Computed values

r²SCAN gives CsCl-type AlPd (at 5 GPa) (remark: without LO-TO splitting) a highest phonon wavenumber at q = 0 (without LO–TO splitting) of 256 cm^-1.
SCAN gives ZnPtO₂ in P4/nmm (-1.5% biaxial strain in the (001) plane) a directionally averaged hole effective mass (harmonic mean) of 1.351 m_e.
PET-OMat-S (machine-learned potential) gives CdAs2 in Pna21 (remark: without LO-TO splitting) a highest phonon wavenumber at q = 0 (without LO–TO splitting) of 247 cm^-1.
GGA-PBE gives WV in Cmmm (+1% biaxial strain in the (001) plane) a N(EF) of 0.888 states/eV per atom, an average band velocity magnitude at EF of 5.012 10⁵ m/s and an average in-plane stress (tensile positive) of 3.662 GPa.
MACE-MPA-0 (machine-learned potential) gives AlAgPtMn in F4̄3m a bulk modulus K of 149 GPa.
When SiO2 (P3121) is measured, the volume is 12.54 Å³/atom (diffraction). GGA-PBEsol gives alpha-quartz SiO₂ an average volume per atom of 12.9 Å³/atom.
GGA-PBE gives Ni2SeS in P-6m2 (+3.6% shear strain between [1-100] and [0001]) (remark: doubtful: the average over energy may be far from the value at the Fermi level itself, and can even change the other way) a near-Fermi-level density of states (DOS, window half-width ≈ 0.2 eV) of 0.662 states/eV per atom.
HSE06@PBE gives PbCsBr₃ in Pm3̄m (on the lattice of CsPbI3) a calculated Eg of 2.84 eV.